Computed values

1. KCu2H3Se2O10 (C2/m): r²SCAN+U mean Bader basin volume (K) 18.2 Å³, mean Bader basin volume (Cu) 9.2 Å³, mean Bader basin volume (H) 1.7 Å³, mean Bader basin volume (Se) 8.1 Å³, mean Bader basin volume (O) 14.7 Å³
2. HfCu3 (Pmmn): DFT-r2SCAN states at Fermi level with spin-orbit coupling 0.49 per eV per atom, cohesive energy with spin-orbit coupling 4.56 eV/atom
3. RbLi2CeI6 (R3): r²SCAN+U calculated band gap 2.11 eV
4. Ba2PuN3 (Cmcm): DFT-HSE06 calculated least direct gap 1.06 eV
5. Sc3AuAl3Ge2 (P-62m): DFT-r2SCAN states at Fermi level with spin-orbit coupling 0.59 per eV per atom
6. Ta4Rh5In (P4/mmm): DFT-r2SCAN mean interband ε2 from 800 to 2500 nm 26
7. K2MgZr2S6 (C2/m): r²SCAN + SOC valence spin splitting 0.00 meV, valence spin splitting coefficient α 0.00 eV Å, conduction spin splitting 0.00 meV, conduction spin splitting coefficient α 0.00 eV Å
8. BaFeAm2S5 (I4/mcm): DFT-r2SCAN net moment 0.89 μB per atom
9. Li13Sn5 (P-3m1): DFT-r2SCAN volume 18.0 Å³ per atom [experiment: volume 18.20 Å³/atom (diffraction)]
10. Pt2Sn (Pnma): DFT-r2SCAN field gradient Vzz (Sn) -12.5 ×10²¹ V/m², field gradient's asymmetry (Sn) 0.39
11. ScPd2In2 (R-3m): DFT-r2SCAN field gradient Vzz (Sc) 2.76 ×10²¹ V/m², field gradient's asymmetry (Sc) 0.00, quadrupole coupling size (Sc) 14.7 MHz, highest NQR line (Sc) 3.14 MHz, field gradient Vzz (Pd) -2.33 ×10²¹ V/m², field gradient's asymmetry (Pd) 0.00
12. Pd2Au (Immm): DFT-r2SCAN field gradient Vzz (Pd) 1.39 ×10²¹ V/m², field gradient's asymmetry (Pd) 0.60, quadrupole coupling size (Pd) 22.2 MHz, highest NQR line (Pd) 6.26 MHz
13. CuGaBr4 (P-42c): r²SCAN+rVV10 electron mass (in the ab plane) 0.42 m_e, electron mass (along c) 0.45 m_e
14. WMo (P4/nmm): DFT-r2SCAN states at Fermi level with spin-orbit coupling 0.47 per eV per atom
15. Zn5Co19O32 (R3m): r²SCAN+U electron density of states mass 2.4 m_e, effective density of conduction states at 300 K 9.5e+19 per cm³, distance to the next conduction band of its spin 0.01 eV, hole mass 26 m_e, hole density of states mass 14 m_e, effective density of valence states at 300 K 1.3e+21 per cm³
16. AgBi2TeS3 (R-3m): r²SCAN+rVV10 permittivity at 633 nm (ε1) 13, permittivity at 633 nm (ε2) 4.0
17. RhV2Te6 (C2/m): r²SCAN+rVV10 energy of formation -0.42 eV per atom
18. Bi2MnCl8 (C2/m): r²SCAN+U+rVV10 nearest neighbours (Mn–Cl) 2.52 Å, nearest neighbours (Bi–Cl) 2.69 Å
19. ZrTi2In4 (I4/mmm): DFT-r2SCAN density 7.36 g/cm³
20. Cs3KOBr2 (Immm): r²SCAN+rVV10 shifted to the HSE06 gap refractive index at long wavelengths 1.67, electronic permittivity 2.79, refractive index at 589 nm 1.71, birefringence at long wavelengths 0.079, birefringence at 589 nm 0.105, onset of direct absorption at 1 per μm 3.10 eV
21. Na3LaNp2Te6 (C2/m): r²SCAN+rVV10 shifted to the HSE06 gap calculated onset above band gap 0.62 eV, onset of direct absorption at 10 per μm 2.19 eV, direct absorption at 589 nm 6.6 per μm, efficiency of an ideal solar cell 0.5 μm thick by direct absorption 15.0 %
22. Li2PtAu5 (I4/mmm): DFT-r2SCAN unscreened plasma energy of free electrons 6.04 eV, plasmonic quality −ε1/ε2 at 633 nm 0.76, sunlight absorbed by an opaque piece 30 %, daylight through a 10 nm film 31 %, width of hyperbolic range 0.00 eV, mean interband ε2 from 800 to 2500 nm 40
23. Mg3In2 (R-3m): DFT-r2SCAN interband ε2 (0.5 eV) 80, interband ε2 (0.75 eV) 32, interband ε2 (1 eV) 36, interband ε2 (1.25 eV) 45, interband ε2 (1.5 eV) 33, interband ε2 (2 eV) 17
24. SrPt2SnSb (P4/nmm): DFT-r2SCAN mean Bader basin volume (Sr) 19.0 Å³, mean Bader basin volume (Pt) 26.2 Å³, mean Bader basin volume (Sn) 21.3 Å³, mean Bader basin volume (Sb) 22.8 Å³